Be4Si4SbAs7 (P1) by r2SCAN meta-GGA -> energy of formation -0.23 eV per atom
monoclinic GeNbO3F (P21/c, monoclinic), (100) surface by r2SCAN+rVV10 -> surface energy 0.16 J/m²
half-Heusler HfRhAs by HSE06 hybrid DFT -> calculated least direct gap 0.99 eV, calculated band gap with spin-orbit coupling 0.98 eV
tetragonal yttrium iron phosphide YFe4P2 (P42/mnm, tetragonal), double counting: fixed, kelvin: 300 by r2SCAN+DMFT at 300 K with a fixed double counting, paramagnetic -> paramagnet's gap by DMFT 0.0 eV
pyrochlore Y2Ti2O7 by DFT (PBEsol) -> energy of formation -3.43 eV per atom [experiment: formation enthalpy -3870 kJ/mol (powder, 298.15 K, oxide melt solution calorimetry)]
monoclinic Bi3Se2S2 (C2/m, monoclinic), (100) surface by r2SCAN+rVV10 -> surface energy 0.26 J/m²
Bi8PdO8Br12 (C2/m), (11-2) surface by r2SCAN+rVV10 (remark: perhaps lowered by a distortion) -> surface energy 0.42 J/m²
Sr5In (Pnma), (010) surface by r2SCAN meta-GGA -> adsorption energy of N by r2SCAN -1.81 eV
monoclinic W3Te2S4 (C2, monoclinic) by r2SCAN+rVV10 -> volume 21.0 Å³ per atom
tetragonal cadmium aluminum tin arsenide CdAl2SnAs4 (I-42m, tetragonal) by r2SCAN+rVV10 -> volume 25.1 Å³ per atom
hexagonal rubidium copper telluride RbCuTe (P63/mmc, hexagonal) by r2SCAN meta-GGA -> density 4.95 g/cm³, energy above competing phases 13 meV/atom, cohesive energy 3.00 eV/atom
monoclinic AgPtO(AsO4) (C2/c, monoclinic) by r2SCANh -> energy of formation -0.78 eV per atom
B2 YZn by r2SCAN meta-GGA -> bulk modulus 66 GPa [experiment: bulk modulus 62 GPa]
tetragonal GeS2 (P-4c2, tetragonal) by r2SCAN+D4 -> barrier to sliding 0.43 meV/Å², barrier to sliding, at the harder gap if there are two 0.43 meV/Å²
triclinic GdIn10GaGe6Te36 (P1, triclinic) by HSE06 hybrid DFT -> calculated least direct gap 1.28 eV
orthorhombic CsSi13P3 (Pmmn, orthorhombic) by r2SCAN+rVV10 -> volume 21.8 Å³ per atom